First-principles data

La2CoRh2Ni (C2/m), uniaxially strained by +1.6% along [010], zero transverse strain by r²SCAN+SOC => near-Fermi-level density of states (DOS, window half-width ≈ 0.2 eV) 0.741 states/eV per atom
P2Te (P21/m) by r²SCAN+D3(BJ) => atomic volume 23.9 A^3/atom
scheelite-type ScVO4 (I41/a), -0.75% biaxial strain in the (001) plane by DFT (r2SCAN) (remark: without LO-TO splitting) => highest Γ-point phonon frequency 847 cm-1; vs lab value: unstrained ScVO4 (I41/a): highest zone-centre phonon = 826.1 cm⁻¹ (powder, Raman)
Pt2Cu5Ni (I4/mmm), +2% biaxial strain parallel to (100) by DFT (r2SCAN) => length of lattice vector c 7.513 angstrom, crystal density 12.57 g/cm³, mean nearest-neighbor separation 2.549 angstrom, shortest Cu nearest-neighbour distance 2.549 angstrom, longest Cu–X distance (X = first-shell neighbor) 2.643 angstrom, εzz (z normal to the (100) plane) -1.657 %
SrInSiH (P3m1) by DFT (PBEsol) => Debye temperature derived from elastic moduli 331.1 K
Mg4LaY (F-43m), -4.5% biaxial strain parallel to (110) by DFT (PBEsol) => frequency of the lowest Γ-point optical mode (negative values denote imaginary frequencies) 68.79 cm-1
kutnahorite (CaMnC2O6) by r²SCAN+rVV10 => computed energy gap 3.32 eV
SrSn2Te3 (P-3m1) by DFT (PBEsol) => Debye temperature derived from elastic moduli 212.4 K
ZrNb2MoS8 (P3m1) by PBEsol+SOC => computed energy gap 0.00 eV
AuCd-type MoPt by PBEsol+DMFT => maximum dynamically screened moment of a d shell in the paramagnetic state 0.093 μ_B, largest equal-time local magnetic moment of any d shell 1.757 μ_B, quasiparticle mass renormalization 1.085
cubic strontium fluoride, initial structure: Pnma by DFT (PBEsol) => polycrystalline longitudinal sound velocity 5.250 km/s, polycrystalline shear wave velocity 2.820 km/s, Debye temperature derived from elastic moduli 372.1 K; vs lab value: longitudinal speed of sound = 5.435 km/s (fluorite), transverse speed of sound = 2.92 km/s (fluorite), Debye temperature = 382 K (fluorite, low-temperature limit)
Cu2TeI6 (R-3) by rVV10 => atomic volume 35.7 A^3/atom
cubic boron arsenide (F-43m), -0.8% uniaxial deformation along [110] by hybrid DFT (HSE06) => computed energy gap 1.77 eV; vs lab value: unstrained BAs (F-43m): band gap = 1.8 eV (approximate value)
rutile-type tungsten dioxide, +1% biaxial strain parallel to (100), zero out-of-plane strain by revTPSS => computed energy gap 0.00 eV
Zr3Au2Cd (P4/mmm) by DFT (PBEsol) => atomic volume 19.4 A^3/atom
r-BN (R3m), +2% uniaxial strain along [11-20] by r²SCAN+rVV10 => computed energy gap 4.51 eV; vs lab value: unstrained BN (3-layer polytype, R3m): optical gap = 5.95 eV (8 K, micro-photoluminescence)
HfSi2GeO8 (Cmm2) by mBJ => computed energy gap 4.56 eV
YTa2Ge2 (I4/mmm) by mBEEF => atomic volume 19.0 A^3/atom
cubic double perovskite barium zinc tungstate by DFT-LDA (remark: doubtful: it includes the strain energy of another functional's geometry) => formation energy per atom -2.80 eV/atom
GaAl4N2As3 (I-4m2) by WC (remark: doubtful: it includes the strain energy of another functional's geometry) => formation energy per atom -0.57 eV/atom
RhAl3 (P4/nmm) by WC => near-Fermi-level density of states (DOS, window half-width ≈ 0.2 eV) 0.426 states/eV per atom
Mg2CdZnSe4 (R3m) by MACE-MPA-0 (machine-learned potential) (remark: without LO-TO splitting) => highest Γ-point phonon frequency 308 cm-1
Hg3SSeTe (Cm) by SevenNet-0 (machine-learned potential) => bulk modulus K 39 GPa
InGa3N4 (Amm2) by DFT (r2SCAN) => frequency of the lowest Γ-point optical mode (negative values denote imaginary frequencies) 105.4 cm-1, average lattice thermal conductivity at 300 K 77.19 W m⁻¹ K⁻¹, average lattice thermal conductivity of the isotopically pure crystal at 300 K 84.42 W m⁻¹ K⁻¹; vs lab value: In0.25Ga0.75N (alloy, P63mc): thermal conductivity = 2.8 W/(m K) (film, 608 nm, 295 K, time-domain thermoreflectance)
RbYIn2Br6 (R3) by DFT (PBEsol) => frequency of the lowest Γ-point optical mode (negative values denote imaginary frequencies) 31.97 cm-1, mean electronic dielectric constant ε∞ 3.849, orientationally averaged refractive index in the long-wavelength limit 1.962
NbOBr2I (C2/m) by r²SCAN+D3(BJ) => lattice parameter along the a axis 14.03 angstrom, b 3.833 angstrom, length of lattice vector c 12.07 angstrom, crystal density 4.696 g/cm³, mean nearest-neighbor separation 2.331 angstrom, cell angle beta (conventional cell) 120.5 °
CuAgTe4O10 (P-1) by HLE16 => largest on-site spin moment 0.001 μ_B
CsLi2Bi (Pmmn) by DFT (PBEsol) => formation energy per atom -0.52 eV/atom
BaCF (C2/m) by BEEF-vdW => frequency of the lowest Γ-point optical mode (negative values denote imaginary frequencies) 52.78 cm-1
Cu5AgSi (P4/mmm) by hybrid DFT (HSE06) => computed energy gap 0.00 eV
Al2BP2As (I-4m2), +2% uniaxial deformation along [100] by M08-SO => computed energy gap 3.52 eV
Sc2Y (I4/mmm) by DFT (PBEsol) => near-Fermi-level density of states (DOS, window half-width ≈ 0.2 eV) 1.724 states/eV per atom, avg. Fermi velocity vF 2.488 10⁵ m/s, isotropic shear modulus μ (Hill approximation) 24.34 GPa, polycrystalline Young's modulus (Hill) 62.69 GPa, C11 91.49 GPa, C12 13.64 GPa